Benchmark for Na6ZnSe4 (P63mc)

Lattice constant c. Experiment gives 7.154 Å (300 K, powder XRD). Calculations give 7.143 Å with r²SCAN and 7.094 Å with GGA-PBEsol.

Lattice constant a. Experiment gives 9.311 Å (300 K, powder XRD). Calculations give 9.277 Å with GGA-PBEsol and 9.261 Å with r²SCAN.

Band gap. Measurements give 3.0 eV (powder, diffuse reflectance). Calculations give 1.52 eV with LDA, 2.30 eV with r2SCAN+D3(BJ), 1.73 eV with GGA-PBE, 2.21 eV with r2SCAN+rVV10, 2.61 eV with HSE06@PBE, 2.31 eV with r²SCAN and 1.61 eV with GGA-PBEsol.